Relaxed structures from a DFT study of γ-InSe (R3m) with Zn on 3.12% of the In sites (5.3×10²⁰ cm⁻³); bulk layered crystal, periodic array of neutral dopants, site beside 3 Se and 1 In (in its layer's lower half, along z), at the undoped r2SCAN+rVV10 lattice

They can include metastable forms, forms that only their symmetry keeps from distorting, and reference structures, such as a clean host or a free molecule. Many lattices were held, and may come from another functional.

A doped cell (31 In, 32 Se and 1 Zn atoms), relaxed in r2SCAN+rVV10 on the undoped crystal's lattice:
64
Lattice="-8.0384 4.641 8.4174 -8.0384 -4.641 -8.4174 0 -9.2819 8.4174" pbc="T T T"
In -8.035 -4.639 -5.654
Se -8.038 -11.604 -1.3
Se -6.027 -8.122 -1.3
Se -8.038 -4.641 -1.291
Se -4.019 -4.64 -1.289
Se -14.068 -1.159 -1.3
Se -10.047 -1.159 -1.3
Se -6.028 -1.161 -1.289
Se -2.01 -1.161 -1.289
Se -10.098 -8.093 -1.226
Se -12.058 -4.699 -1.226
In -8.043 -6.968 -0.028
In -10.056 -3.482 -0.028
In -6.032 -3.483 -0.026
In -12.058 -6.961 0.256
In -10.06 -10.414 2.764
In -6.033 -10.44 2.755
In -8.069 -6.965 2.764
In -4.019 -6.965 2.764
In -14.049 -3.505 2.764
In -10.067 -3.505 2.764
In -6.031 -3.482 2.765
In -2.007 -3.482 2.765
In -12.058 -0.004 2.755
In -8.041 0.002 2.764
In -4.019 0.003 2.765
Zn -12.058 -6.961 2.894
Se -8.042 -11.596 4.022
Se -10.118 -8.081 3.954
Se -6.036 -8.121 4.022
Se -12.058 -4.722 3.954
Se -8.036 -4.64 4.028
Se -4.019 -4.642 4.03
Se -14.064 -1.167 4.022
Se -10.051 -1.167 4.022
Se -6.03 -1.16 4.03
Se -2.009 -1.16 4.03
Se -12.058 -6.961 7.116
Se -8.039 -6.963 7.118
Se -4.019 -6.962 7.126
Se -10.049 -3.481 7.118
Se -8.039 0 7.126
Se -5.979 -3.452 7.191
In -12.058 -9.283 8.381
In -8.041 -9.28 8.389
In -4.019 -9.278 8.392
In -14.068 -5.801 8.381
In -10.047 -5.801 8.381
In -6.032 -5.794 8.389
In -2.007 -5.794 8.389
In -12.058 -2.324 8.389
In -8.034 -2.327 8.389
In -10.045 1.158 8.392
In -6.021 1.159 8.389
In -10.044 -5.799 11.173
In -6.017 -5.773 11.181
In -8.008 -2.325 11.181
Se -12.058 -6.961 12.435
Se -8.034 -6.955 12.44
Se -4.019 -6.964 12.446
Se -10.041 -3.48 12.44
Se -5.958 -3.44 12.371
Se -8.041 0.001 12.446
In -8.035 -4.639 16.806

A doped cell (31 In, 32 Se and 1 Zn atoms), relaxed in r2SCAN+rVV10 on the undoped crystal's lattice:
64
Lattice="-8.0384 4.641 8.4174 -8.0384 -4.641 -8.4174 0 -9.2819 8.4174" pbc="T T T"
In -8.038 -4.643 -5.941
Se -10.047 -8.127 -1.288
Se -6.028 -8.126 -1.288
Se -12.058 -4.641 -1.287
Se -8.038 -4.642 -1.294
Se -4.017 -4.642 -1.288
Se -10.049 -1.16 -1.289
Se -6.025 -1.16 -1.286
Se -8.037 -11.68 -1.222
Se -14.135 -1.124 -1.22
Se -1.943 -1.124 -1.222
In -8.037 -6.964 -0.03
In -10.048 -3.481 -0.029
In -6.027 -3.482 -0.03
In -10.043 -10.448 2.764
In -6.037 -10.446 2.766
In -12.058 -6.963 2.773
In -8.038 -6.965 2.763
In -4.019 -6.962 2.771
In -14.067 -3.476 2.771
In -10.049 -3.481 2.764
In -6.027 -3.481 2.763
In -2.008 -3.475 2.764
In -12.066 -0.003 2.762
In -8.039 -0.002 2.771
In -4.013 -0.005 2.766
Se -8.04 -11.665 3.963
Se -10.046 -8.124 4.033
Se -6.031 -8.122 4.035
Se -12.055 -4.641 4.037
Se -8.037 -4.643 4.028
Se -4.019 -4.639 4.034
Se -10.051 -1.162 4.032
Se -6.028 -1.163 4.035
Se -14.119 -1.131 3.965
Se -1.956 -1.131 3.963
Se -12.053 -6.96 7.134
Se -8.038 -6.96 7.141
Se -4.023 -6.96 7.133
Se -10.045 -3.483 7.141
Se -6.03 -3.482 7.142
Se -8.034 -0.005 7.138
In -12.086 -9.29 8.386
In -8.038 -9.287 8.396
In -3.988 -9.288 8.39
In -14.086 -5.824 8.389
In -10.052 -5.804 8.408
In -6.024 -5.805 8.408
In -1.989 -5.826 8.388
In -12.06 -2.32 8.396
In -8.038 -2.317 8.41
In -4.014 -2.32 8.397
In -10.038 1.186 8.387
In -6.034 1.187 8.395
In -10.049 -5.804 11.199
In -6.028 -5.803 11.201
In -8.038 -2.319 11.203
Se -12.059 -6.962 12.454
Se -8.038 -6.965 12.465
Se -4.018 -6.963 12.457
Se -10.05 -3.481 12.464
Se -6.027 -3.481 12.466
Se -8.04 0 12.461
Zn -8.038 -4.641 16.659
